Benchmark for TaSbO4 (Pnna)

Volume: calculated: r²SCAN 13.69 Å³/atom; HSE 13.69 Å³/atom; r²SCANh 13.59 Å³/atom; MACE-MPA-0 (machine-learned potential) 14.27 Å³/atom; GGA-PBE 14.13 Å³/atom; HSE06+D3 13.26 Å³/atom; r²SCAN+rVV10 13.48 Å³/atom | expt.: 13.37 Å³/atom (diffraction)